W7As2 (I4/mmm) by r2SCAN meta-GGA -> bulk modulus 95 GPa
MgSc2O4 (Fd-3m) by r2SCAN meta-GGA -> electronic permittivity by r2SCAN 3.71
HfTi2ZnGa6Al2 (P4/mmm) by r2SCAN meta-GGA -> bulk modulus 112 GPa
La3Bi5O12 (C2/m), element: O, temperature: 1200, vacancies: 2 by PET-MAD corrected by r2SCAN, by classical dynamics -> log10 of O's tracer diffusion coefficient (or its upper limit) at 1200 K with 2% of its sites empty, in dynamics under a potential corrected by DFT -5.45 cm²/s, log10 of O's ionic conductivity (or its upper limit) at 1200 K with 2% of its sites empty, in dynamics under a potential corrected by DFT 0.04 S/cm, activation energy of O's diffusion with 2% of its sites empty, in dynamics under a potential corrected by DFT 0.66 eV
indium arsenate (P3121) by HSE06 hybrid DFT -> magnetic moment 0.0 μB per atom
MgCuAs (P4/nmm) by r2SCAN meta-GGA -> volume 16 Å³ per atom; vs lab value: volume 16.31 Å³/atom (diffraction)
Mg2Ta2Mo3N8 (1 3 4) (Cmcm) by r2SCAN meta-GGA (remark: may be polar) -> surface energy 2.6 J/m²
calcium-ferrite-type CaGa2O4, start: r²SCAN by G0W0@r2SCAN -> least direct gap by G0W0 from r2SCAN 5.83 eV, excess of the least direct gap over the band gap by G0W0 from r2SCAN 0.14 eV
AuGe7V16O48 (P1) by r2SCAN+U -> formation energy -2.2 eV per atom
Mg2HgSe3 (Cc) by r2SCAN+rVV10 -> shear modulus 15 GPa, Young's modulus 42 GPa
Ba2CuGaS4 (I-4) by HSE06 hybrid DFT -> theoretical least direct gap 2.53 eV, theoretical band gap with spin-orbit coupling 2.52 eV, density 4.52 g/cm³, energy above competing phases 88 meV/atom
Zr2Ge2SbTe (P4/nmm) by r2SCAN+rVV10 -> shear modulus 54 GPa, Young's modulus 126 GPa
NaMn5Ir4As (P4/nmm) by r2SCAN meta-GGA -> density 11.30 g/cm³, energy above competing phases 143 meV/atom, cohesive energy 4.80 eV/atom, states at Fermi level 0.47 per eV per atom
Li8PbCd4Sn3Te16 (Pm) by r2SCAN+rVV10 -> density 4.94 g/cm³, energy above competing phases 36 meV/atom, cohesive energy 2.87 eV/atom
NbGaSi (Fdd2) by r2SCAN meta-GGA -> volume 16 Å³ per atom
TlScS2 (0001) (P63/mmc) by r2SCAN meta-GGA (remark: may be polar) -> surface energy 0.8 J/m²
Hf2(CN2)N2 (P-3m1), (10-11) surface by r2SCAN+rVV10 -> semilocal ionisation energy 5.79 eV, semilocal electron affinity 2.97 eV
CaZrSb2 (R-3m) by r2SCAN meta-GGA -> formation energy -1.0 eV per atom
Ag16BiAl7B8Se32 (P1) by r2SCANh -> formation energy -0.4 eV per atom
Cu4As7TeO24 (C2) by r2SCAN meta-GGA -> shear modulus 44 GPa, Young's modulus 121 GPa
magnesium selenide (Pm-3n) by r2SCAN meta-GGA -> volume 32 Å³ per atom
MgTi2N (P-3m1) by r2SCAN meta-GGA -> density 3.81 g/cm³, energy above competing phases 85 meV/atom, cohesive energy 4.97 eV/atom, states at Fermi level 0.47 per eV per atom
indium monoselenide (Pnnm) by r2SCAN+rVV10 -> volume 27 Å³ per atom
TiNbCuZnGa4 (P4/mmm) by r2SCAN meta-GGA -> magnetic moment 0.0 μB per atom
Sc2Ti5Al13 (P4/mmm) by r2SCAN meta-GGA (remark: the magnetic order is undecided) -> magnetic moment 0.0 μB per atom
ZrTiSn2O6 (R3) by r2SCAN meta-GGA -> density 4.59 g/cm³, energy above competing phases 83 meV/atom, cohesive energy 5.99 eV/atom
LiCuCdSiSe4 (I-4) by r2SCAN+rVV10 -> bulk modulus 54 GPa
CrZr31O15N33 (P1) by r2SCAN meta-GGA -> energy above competing phases 32 meV/atom
TlIn3Se4 (I422) by r2SCAN+rVV10 -> volume 28 Å³ per atom
ZrCuSi (Pnma), (111) surface by r2SCAN meta-GGA -> surface energy 2.1 J/m²
KSrZnSiC6 (P-6m2) by r2SCAN meta-GGA -> volume 16 Å³ per atom
Sb2SiO5 (1 1 0) (Cmc21) by r2SCAN meta-GGA -> surface energy 0.0 J/m²